Formula  Space group  Method  E_form [eV atom⁻¹]  observed
Bi3 O6 Y1  Fmm2, orthorhombic  DFT (r2SCAN)  -1.89  -
Li1 N5 Ta3 Ti1  C2/m, monoclinic  DFT (r2SCAN)  -1.40  -
C2 Hf2 Ti1  C2/m, monoclinic  DFT (r2SCAN)  -0.87  -
B27 YCu  -  DFT (r2SCAN)  -0.24  YCu (Pm-3m): formation enthalpy = -39 kJ/mol
Zn2Al  P-3m1  r²SCAN+rVV10  0.03  -
Ba2 O3  Pbcn, orthorhombic  DFT (r2SCAN)  -2.27  -
ZnGa2Se2S2  P-42m  r²SCAN+rVV10  -0.81  -
Ca1 Lu2 O4  Cmcm, orthorhombic  DFT (r2SCAN)  -3.63  -
AgVMoO5(TeO3)  P21/c  DFT (r2SCAN)  -1.69  -
ordered Hf₀.₅Zr₀.₅O₂  P2₁/c, monoclinic  DFT (r2SCAN)  -3.78  -
Ag15 Ga1 S16 Se8 Sn7 Tc1  P1, triclinic  r²SCAN+rVV10  -0.27  -
MoTeO6  Pc  DFT (r2SCAN)  -1.48  -
Mn1 Na1 Nd1 O6 W1  Pc, monoclinic  hybrid DFT (HSE06)  -2.48  -
Pd6InBi11  C2  DFT (r2SCAN)  -0.22  -
As4 Cs2 In2 K2 Mg1  Pccm, orthorhombic  r²SCAN+rVV10  -0.66  -
Hf6 N6 Sc1 Sn2  R3̄m, rhombohedral  DFT (r2SCAN)  -1.58  -
RbCrTe2  R-3m  r²SCANh  -0.86  -
Ge7 Ni24 S6  P1, triclinic  r²SCAN+rVV10  -0.31  -
Cd1 H6 N2 O6 P2  P3̄, trigonal  r²SCAN+D4  -1.38  -
Ba1 In2 La2 O7  P4₂/mnm, tetragonal  hybrid DFT (HSE06)  -2.61  -
Ga1 Ir1 O6 Pr2  P2₁/c, monoclinic  DFT (r2SCAN)  -2.54  -
Mg3 S1 Se2  Cc, monoclinic  r²SCAN+rVV10  -1.51  -
Ba5 Bi2 Te2  Cmcm, orthorhombic  r²SCAN+rVV10  -1.54  -
C4 O2 Ti5  R3̄m, rhombohedral  DFT (r2SCAN)  -1.55  -